{"compound": "Cu2ZrWO6", "space_group": "R-3", "method": "DFT-LDA", "remark": "doubtful: it includes the strain energy of another functional's geometry", "heat of formation [eV atom⁻¹]": -2.2}
{"compound": "ScIn2Cu3O6", "space_group": "P-3m1", "method": "r2SCAN meta-GGA", "remark": "doubtful: it includes the strain energy of another functional's geometry", "heat of formation [eV atom⁻¹]": -1.7}
{"compound": "MgHgO2", "space_group": "Amm2", "method": "DFT (PBE)", "heat of formation [eV atom⁻¹]": -1.3}
{"compound": "Nb2TaN3", "space_group": "Cmcm", "system": "33% unlike-species pairs, Cmcm ordering", "method": "MACE-MPA-0 (machine-learned potential)", "heat of formation [eV atom⁻¹]": -1.1}
{"compound": "ordered MoS1.25Te0.75", "space_group": "Pm", "method": "PBE+D3(BJ)", "heat of formation [eV atom⁻¹]": -0.7}
{"compound": "GeSi5", "space_group": "P3m1", "method": "PET-OMat-S (machine-learned potential)", "heat of formation [eV atom⁻¹]": 0.0}
{"compound": "Pb8SSe5Te2", "space_group": "Pm", "method": "DFT-LDA", "remark": "doubtful: it includes the strain energy of another functional's geometry", "heat of formation [eV atom⁻¹]": -0.4}
{"compound": "barium lanthanum indate", "space_group": "I4mm", "method": "revPBE", "remark": "doubtful: it includes the strain energy of another functional's geometry", "heat of formation [eV atom⁻¹]": -2.3}
{"compound": "bismuth scandium oxide", "space_group": "Pm-3m", "method": "AM05", "remark": "doubtful: it includes the strain energy of another functional's geometry", "heat of formation [eV atom⁻¹]": -2.1}
{"compound": "Chevrel phase Mo6LuS8", "method": "PW91", "remark": "doubtful: it includes the strain energy of another functional's geometry", "heat of formation [eV atom⁻¹]": -0.9}
{"compound": "AgW4", "space_group": "I4/m", "method": "rSCAN", "remark": "doubtful: it includes the strain energy of another functional's geometry", "heat of formation [eV atom⁻¹]": 0.5}
{"compound": "B1 titanium monocarbide", "method": "r2SCAN meta-GGA", "heat of formation [eV atom⁻¹]": -1.0, "observed": "formation enthalpy = -184.5 kJ/mol (298 K)"}
{"compound": "NbHfO4", "space_group": "Pc", "method": "DFT-LDA", "remark": "doubtful: it includes the strain energy of another functional's geometry", "heat of formation [eV atom⁻¹]": -3.4}
{"compound": "beta-iron monoboride", "space_group": "Pnma", "method": "DFT (PBE)", "remark": "doubtful: it includes the strain energy of another functional's geometry", "heat of formation [eV atom⁻¹]": -0.4, "observed": "formation enthalpy = -71.13 kJ/mol (298 K)"}
{"compound": "CGe2Si5", "space_group": "R3m", "method": "DFT (PBE)", "heat of formation [eV atom⁻¹]": 0.3}
{"compound": "NbTiHf2N4", "space_group": "Imma", "system": "62% unlike-species pairs, Imma ordering", "method": "DFT (PBE)", "heat of formation [eV atom⁻¹]": -1.5}
{"compound": "AuCo", "space_group": "R-3m", "method": "AM05", "heat of formation [eV atom⁻¹]": 0.4}
{"compound": "BeLiN", "space_group": "P2_1/c", "method": "DFT (PBEsol)", "heat of formation [eV atom⁻¹]": -0.9}
{"compound": "lithium metatantalate", "space_group": "P4/mbm", "method": "DFT (PBEsol)", "heat of formation [eV atom⁻¹]": -2.7, "observed": "LiTaO3 (rhombohedral, R3c): formation enthalpy = -1416 kJ/mol (powder, 298 K, oxide melt solution calorimetry with thermochemical cycle)"}
{"compound": "ZrPI", "space_group": "P3m1", "method": "PBE+D3(BJ)", "heat of formation [eV atom⁻¹]": -1.0}
{"compound": "Sn3Hg", "space_group": "P6_3/mmc", "method": "PBE+D3", "heat of formation [eV atom⁻¹]": 0.1}
{"compound": "ScBN2", "space_group": "P3m1", "method": "r2SCAN meta-GGA", "heat of formation [eV atom⁻¹]": -0.8}
{"compound": "FeLa2SiO6", "space_group": "P-1", "method": "DFT (PBE)", "remark": "not the ground state", "heat of formation [eV atom⁻¹]": -2.7}
{"compound": "Ca3CS", "space_group": "Pm-3m", "method": "PET-OMat-S (machine-learned potential)", "heat of formation [eV atom⁻¹]": -0.5}